First-principles data

CuInSSe in R3m, +1% uniaxial strain along [11-20] by HSE06 (remark: doubtful: the step to a band edge, which was taken from another method's bands, may not hold here) => calculated energy band gap 0.25 eV; vs observed: unstrained CuInSSe (alloy, I-42d): band gap 1.2 eV
HfTiO2 in R-3m, at 15 GPa by PBE => calculated energy band gap 0.00 eV
Hg2NBr in R3m, at 4 GPa by PBE+rVV10L => calculated energy band gap 0.00 eV
CdHgSe2 in P-4m2 by HSEsol => calculated energy band gap 0.62 eV
NiIr<sub>3</sub>Si<sub>8</sub> in R-3m by LAK => calculated energy band gap 0.00 eV
ZrBr in R-3m by LDA => calculated energy band gap 0.00 eV
NbTaAsP in Cm, -2.4% uniaxial strain parallel to [010] by PBE => calculated energy band gap 0.00 eV
NbFeB in P-62m by r2SCAN => calculated energy band gap 0.00 eV
BaCaTi2O6 in Amm2 by r2SCAN => calculated energy band gap 2.54 eV
WMoO6 in P4/nmm, +0.5% biaxial strain in the (110) plane by PBE => calculated energy band gap 0.32 eV
cassiterite (SnO<sub>2</sub>) by HSE06 => calculated energy band gap 2.34 eV; vs observed: band gap 3.6 eV (n-type)
Ta<sub>2</sub>O<sub>5</sub> in Cmmm by LDA => calculated energy band gap 1.86 eV; vs observed: Ta2O5 (phase not stated): band gap 4.0 eV (n-type)